DFT results

r2SCAN meta-GGA gives SrAu2F8 (I4/m) a V/N of 16.9 Å^3/atom. PBEsol with Hubbard-I f levels gives Sm3CSb (Pm-3m) a calculated electronic gap E_g in the Hubbard-I treatment, where it is closed or a 4f state defines it of 0.0 eV. r2SCAN+D4 gives ZrO2 (P-3m1) a ΔH_f of -3.50 eV atom⁻¹. Measurements on ZrO2 (phase not stated) find a formation enthalpy of -1097 kJ/mol, or -3.79 eV/atom (298 K). r2SCAN meta-GGA predicts that Sr2TaO3(BO3) (Cmcm) has a D_calc of 5.53 g/cm³, a ΔE vs. competing phases of 115 meV/atom and a cohesion energy of 6.56 eV atom⁻¹. PBE0 gives Tl3ZrF7 (Fmm2) a V/N of 19.9 Å^3/atom. DFT (PBEsol) gives PaOs2IrB2 (Cmmm) an excess of occupied over unoccupied states in the immediate vicinity of E_F of 7 % and a smaller of the densities of states just below and just above the Fermi level of 0.46 per eV per atom. r2SCAN+U gives Pb6Fe2O9 (I4/mmm) a D_calc of 7.65 g/cm³. r2SCAN meta-GGA predicts that Th2O2NH (P-4m2) has a D_calc of 9.64 g/cm³, a ΔE vs. competing phases of 10 meV/atom and a cohesion energy of 6.93 eV atom⁻¹. r2SCANh predicts that scheelite-type SrMoO4 (I41/a) has a magnetization M of 0.00 μB per atom. HSEsol gives K2NaAlP2 (Ibam) a calculated band gap of 2.39 eV. r2SCAN+rVV10 gives NaCuO2 (C2/m) a magnetization M of 0.00 μB per atom. r2SCAN meta-GGA gives Ti2Co4TlIn (R-3m) a D_calc of 9.47 g/cm³, a ΔE vs. competing phases of 114 meV/atom, a cohesion energy of 4.22 eV atom⁻¹ and a total DOS at the Fermi energy of 0.34 per eV per atom. r2SCAN+rVV10 gives Ag5SbSe4 (Cmc21) a magnetization M of 0.00 μB per atom. DFT (PBE) gives YRhAl4 (Cmcm) a V/N of 18.2 Å^3/atom. DFT (PBE) gives Pd3O4 (Pm-3n) a ΔH_f of -0.36 eV atom⁻¹. HSE06 hybrid DFT predicts that ZrCrH8 (I-4) has a calculated band gap of 1.84 eV. HSE06 hybrid DFT predicts that BaP2N4 (Ama2) has a calculated smallest direct band-gap energy E_g,dir of 4.93 eV. r2SCAN+rVV10, from the elastic constants predicts that CuGaSiSe4 (I-4) has a polycrystalline longitudinal sound velocity of 4.29 km/s, a polycrystalline transverse sound velocity of 2.49 km/s and a Debye temperature θ_D calculated from elastic constants of 289 K. r2SCAN meta-GGA gives Ba2NiCoO5 (I41md) a current spin polarization along the optimal direction of 0.0 %, a maximum altermagnetic spin splitting of 0.00 eV, an average altermagnetic spin splitting of 0.000 eV and an energy by which the lowest altermagnetic ordering is favored over its best non-AM competitor of -1.5 meV per magnetic atom. r2SCAN meta-GGA predicts that VTc2Rh (Cmcm) has a bulk modulus B of 271 GPa. PBE+U gives NaFeO2 (I-42d) a maximum on-site magnetic moment of 3.59 μ_B, a saturation magnetization of 0.00 T and an energy advantage of parallel spin alignment over the best alternative arrangement of -340 meV per magnetic atom. Experiment gives NaFeO2 (R-3m) a saturation moment per atom of 1.25 μB (in a saturating field, pulsed-field magnetization to 25 T). Experiment gives NaFeO2 (β, Pna21) an ordered moment of 4.2 μB (for Fe, 290 K). HSE06 hybrid DFT gives CaPtO3 (R-3) a calculated band gap of 3.45 eV. r2SCAN meta-GGA predicts that Ca2SiS4 (Fd-3m) has a calculated band gap of 1.13 eV. r2SCAN+U gives K6Mn7Sb3O18 (P-1) a ΔH_f of -1.88 eV atom⁻¹. DD-r2SCANH with spin-orbit coupling gives K2Pb2Si2O9 (Cmcm) a calculated band gap of 4.35 eV. r2SCAN+rVV10 predicts that Rb3KSe2 (P21/m) has a calculated band gap of 2.43 eV. DFT (PBE) gives KZnP (P63/mmc) a D_calc of 3.01 g/cm³, a ΔE vs. competing phases of -96 meV/atom and a cohesion energy of 2.30 eV atom⁻¹. r2SCAN+U predicts that CsLaFe2O5 (P21/c) has a maximum on-site magnetic moment of 3.64 μ_B, a saturation magnetization of 0.00 T and an energy advantage of parallel spin alignment over the best alternative arrangement of -215.8 meV per magnetic atom. HSE06 hybrid DFT predicts that MnI2 (Pnnm) has a calculated smallest direct band-gap energy E_g,dir of 3.34 eV and a D_calc of 4.99 g/cm³. Experiment gives MnI2 (P-3m1) a band gap of 4.4 eV (film, 1 layer, scanning tunnelling microscopy and spectroscopy). Experiment gives MnI2 (hexagonal, P-3m1) a density of 5.04 g/cm³ (298 K). HSE06 hybrid DFT predicts that CsIrO2 (R-3m) has a calculated smallest direct band-gap energy E_g,dir of 3.39 eV. PBEsol+DMFT at 600 K, paramagnetic gives MgCoH3 (R-3c) (double counting: following, kelvin: 600) an energy gap from paramagnetic DMFT of 0.0 eV, a mass enhancement m*/m from DFT+DMFT of 1.4, a Sommerfeld parameter γ per f.u. in dynamical mean-field theory (DMFT) of 3.2 mJ/(mol K²), a maximum persistent local moment μ_loc (one Cartesian component, paramagnetic DMFT) of 0.2 μ_B and a largest instantaneous local magnetic moment along one axis from DMFT of 1.22 μ_B. r2SCAN+rVV10 gives VS2Br2 (P-1) a magnetization M of 0.00 μB per atom.